Computed values

* BeH2 in I-42d, no. 122: PBE energy of formation 0.0 eV per atom [expt.: BeH2 (phase not stated): formation enthalpy = -19 kJ/mol (298 K)]
* orthorhombic BeSiN2 in Pna21: HSE06 net moment 0.0 μB per atom
* Fe4NiMgO8 in R3m, no. 160: r2SCAN+U energy of formation -1.8 eV per atom
* NiTeSe in P3m1, no. 156: r2SCAN+rVV10 energy of formation -0.3 eV per atom
* MnPtBe2 in Fm-3m: r²SCAN volume 11 Å³ per atom
* MgCoFe4O8 in R3m: spin-polarised G₀W₀@HSE06 (with PBEsol+U's spin-orbit coupling added) splitting of the conduction edge between the spins by G0W0 from HSE06 with spin-orbit coupling 0.47 eV, band gap by G0W0 from HSE06 with spin-orbit coupling 2.69 eV, margin from the conduction edge up to the lowest empty d level by G0W0 from HSE06 with spin-orbit coupling 0.00 eV
* O3-type CrNaO2: r2SCAN+rVV10 net moment 0.0 μB per atom
* NbMnRa2O6 in I4/mmm, no. 139: PBEsol width W of the frontier d bands 1.57 eV, strongest hopping in the frontier d bands 0.137 eV, spread of the frontier d orbitals' levels 0.56 eV
* hexagonal SnFe3: PBE net moment 1.7 μB per atom [expt.: saturation moment per atom = 1.7 μB (single crystal, 2 K, SQUID magnetometry)]
* Cs2SiS3 in C2/m, no. 12: r2SCAN+rVV10 volume 32 Å³ per atom
* SnAg2Li2 in R-3m, no. 166: r²SCAN volume 18 Å³ per atom
* HfRb2F6 in Cmcm, no. 63: r²SCAN net moment 0.0 μB per atom
* Fe4Ca14O19 in C2/m, no. 12: r2SCAN+U net moment 0.0 μB per atom
* KAsF6Kr2 in Fm-3m, no. 225: r²SCAN energy of formation -2.1 eV per atom
* SnB6O4N4 in P1, no. 1: the learned potential PET-MAD, at its own relaxed structure and not DFT's volume, as a learned potential alone relaxes it 10.89 Å³ per atom, formation energy, as a learned potential alone relaxes it -1.732 eV per atom, energy above rivals, as a learned potential alone relaxes it 53 meV per atom
* CoFeF7 in P-1: r²SCAN net moment 0.0 μB per atom
* Ni3CdS4 in Pm-3n, no. 223: r²SCAN theoretical band gap 0.0 eV
* MgTi2Si2 in P4/mbm: r²SCAN energy of formation -0.5 eV per atom
* ZrCoP in Pnma, double counting: fixed, kelvin: 600: PBEsol+DMFT at 600 K with a fixed double counting magnetic ions' share of the states at the poorer edge of the gap by DMFT, taken as 0 if there is no gap or a wide band sets it 0.0 %
* V2Er3B10 in P6/mmm, no. 191: PBE bulk modulus 208 GPa
* Mn4FeCo2 in P4/nmm: r²SCAN energy of formation -0.2 eV per atom
* VNaO2 in P3m1, no. 156: r²SCAN largest atomic moment 1.47 μB, magnetisation 0.00 T, lead of parallel spins over the best other order -47 meV per magnetic atom [expt.: VNaO2 (C2/m): ordered moment = 0.98 μB (powder, for V)]
* URb2O2Cl4 in C2/m, no. 12: PBE energy of formation -2.3 eV per atom
* Bi2La in Pnnm, no. 58: r2SCAN+rVV10 net moment 0.0 μB per atom
* Hg2AuTe2F in P21: HSE06 theoretical band gap 1.9 eV
* β-brass (ZnCu) in Pm-3m, no. 221: r²SCAN bulk modulus 136 GPa [expt.: bulk modulus = 116.2 GPa (298 K, adiabatic)]
* MnTiB2O6 in R-3, no. 148, gap: HSE06, wavelength: 589, thickness: 500: r2SCAN+U with independent particles and HSE06's gap, where absorption reaches 1 per μm photon energy at which absorption reaches 1 per μm 3.40 eV
* Cu5LuS4 in C2/m, no. 12: r²SCAN volume 17 Å³ per atom
* AlInCs2H6 in Fm-3m, no. 225: HSE06 theoretical least direct gap 2.01 eV
* Co3Fe4Mn13B19 in P1, no. 1: r²SCAN energy of formation -0.4 eV per atom
* BePd3Ca2 in R-3m, no. 166: r²SCAN net moment 0.0 μB per atom
* Ir2FeSb2 in P-6m2, no. 187: PBE largest atomic moment 1.70 μB, magnetisation 0.24 T, size of the spin polarisation at Fermi level 16 %, lead of parallel spins over the best other order 0.0 meV per magnetic atom